| Crystal | Space group | Case | Functional | Remark | Calculated band gap [eV] | experiment |
|---|---|---|---|---|---|---|
| wurtzite AlAs | P6₃mc | (112̄0)-oriented surface, 6.0 Å film | RPBE+D3 | - | 1.00 | bulk AlAs (cubic, F-43m): band gap = 2.16 eV (indirect) |
| 10H-PbI₂ | - | - | PBE+D3 | - | 2.18 | PbI2 (P-3m1): band gap = 2.3 eV |
| stishovite (SiO2) | P42/mnm | (001) surface, 5.4 Å film | RPBE | - | 4.32 | bulk SiO2 (P42/mnm): optical gap = 8.75 eV (single crystal, 290 K, optical absorption threshold) |
| IrPd₃ | P2₁/m | - | PW91 | - | 0.00 | - |
| Ruddlesden-Popper Sr₂TiO₄ | - | (001)-oriented surface, 6.3 Å film | PBEsol | - | 1.93 | bulk Sr2TiO4 (I4/mmm): band gap = 3.5 eV (powder, UV-Vis against BaSO4) |
| LiGa₃ | Pm3̄m | - | SCAN | - | 0.00 | - |
| LaB₆ | Pm3̄m | (110)-oriented surface, 11.7 Å film | PBE | - | 0.00 | - |
| AgInSeS | I2₁2₁2₁ | - | HSE06 | - | 0.69 | - |
| AlB2-type NbB₂ | P6/mmm | - | LDA | - | 0.00 | band gap = 0 eV (AlB2 type, a metal, no gap) |
| ZrO₂ | Pca2₁ | - | HSE06@PBE | - | 5.83 | ZrO2 (phase not stated): band gap = 5.8 eV (gate oxide) |
| half-Heusler TaFeSb | F-43m | - | LDA | - | 0.83 | band gap = 0.53 eV (room-temperature FTIR reflectance) |
| B-Ta₂O₅ | - | (001)-oriented surface, 13.4 Å film | HSEsol | - | 4.19 | bulk Ta2O5 (phase not stated): band gap = 3.85 eV (crystalline) |
| AlBN₂ | - | freestanding sheet | HSE06 | - | 4.52 | - |
| TiV₃Pd₄Si₄ | Pm | - | LDA | - | 0.00 | - |
| HfPt₂Se₆ | C2/m | - | LDA | doubtful: the gap is so narrow that the bands may be crossed or inverted | 0.08 | - |
| TlGaSe₂ | I4/mcm | - | HSE06@PBE | - | 0.98 | TlGaSe2 (C2/c): band gap = 1.93 eV |
| NiZnSe₂ | R3̄m | (112̄0)-oriented surface, 5.4 Å film | r2SCAN | - | 0.00 | - |
| Cr | - | (111) slab, about 11 Å thick | WC | - | 0.00 | - |
| Li₂VMoO₄ | C2/m | - | PBEsol | - | 0.00 | - |
| Ga₃Al₂As₄Sb | Imm2 | - | PBE | - | 0.37 | - |
| ThOSe | P4/nmm | (100)-oriented surface, 4.0 Å film | HSE06 | - | 3.80 | bulk ThOSe (P4/nmm): band gap = 1.65 eV (single crystal, single-crystal optical absorption) |
| zinc-blende ZnO | - | (110)-oriented surface, 9.8 Å film | PBE | - | 1.14 | bulk ZnO (zinc blende, F-43m): band gap = 3.27 eV |
| WMo2 | Fmmm | (010) surface, 6.7 Å film | LDA | - | 0.00 | - |
| Sb₂Te₃ | R3̄m | freestanding sheet, 3 layers | HSE03 | - | 0.38 | bulk Sb2Te3 (R-3m): band gap = 0.3 eV (300 K) |
| HfSiO₄ | Pmn2₁ | (100)-oriented surface, 8.9 Å film | r2SCAN | - | 3.75 | bulk HfSiO4 (amorphous): band gap = 6.0 eV |
| BiSeI | Pnma | - | PBE+D3(BJ) | - | 1.57 | optical gap = 1.32 eV (light polarised E perpendicular to c) |
| SnSiO4 | Cmmm | (010) surface, 6.5 Å film | HSE06@PBE | - | 3.15 | - |
| ordered Ga₀.₇₅Al₀.₂₅As | Pm | - | HSE06@PBE | - | 1.53 | Ga0.75Al0.25As (alloy, F-43m): band gap = 1.81 eV (film, 300 K, direct, reflectivity) |
| LaYO₃ | P3m1 | (112̄0)-oriented surface, 7.6 Å film | PBE0@PBE | - | 4.98 | - |
| ordered Ga₀.₂Al₀.₈P | Imm2 | (100)-oriented surface, 7.7 Å film | HSE06@PBE | - | 2.11 | - |
| InAlPSb | R3m | (11-20) surface, 4.3 Å film | HSE06@PBE | - | 2.29 | - |
| PbWS4 | I41/a | - | PBEsol0 | - | 1.95 | - |